Simulation summary

PBEsol gives magnesium metagermanate ilmenite a K_0 of 178 GPa. Experimentally, it has a bulk modulus of 180 GPa (single crystal, high-pressure single-crystal X-ray diffraction).
PBEsol gives zinc-blende GaP (space group F-43m) a K_0 of 85 GPa. Experiment gives it a bulk modulus of 88.7 GPa.
LDA predicts that Al2AsP (space group P-4m2) has a K_0 of 83 GPa.
PBEsol predicts that trigonal CHfOZr (space group P3m1) has a K_0 of 218 GPa.
PET-OMat-S (machine-learned potential) predicts that hexagonal Co6NbW (space group P-6m2) has a K_0 of 238 GPa.
PET-OMAD-S (machine-learned potential) gives cubic CPbSc3 (space group Pm-3m) a K_0 of 97 GPa.
PBEsol predicts that rhombohedral AlBP2 (space group R3m) has a K_0 of 108 GPa.
PBEsol predicts that InAlN2 (space group R-3m) has a K_0 of 215 GPa.
PBEsol predicts that rock salt indium monotelluride (pressure: 6 GPa) has a K_0 of 77 GPa. Experiment gives InTe (6-coordinate, Fm-3m) at ambient pressure a bulk modulus of 69.7 GPa.
Stillinger-Weber (force field) predicts that CdTe (cadmium telluride) has a K_0 of 28 GPa. As measured, CdTe (F-43m) has a bulk modulus of 42.5 GPa (zincblende, ultrasonic).
PBEsol predicts that tetragonal Al4CuTi (space group I4/mmm) has a K_0 of 83 GPa.
PBEsol gives Cr3Si-type Nb3Sb a K_0 of 188 GPa.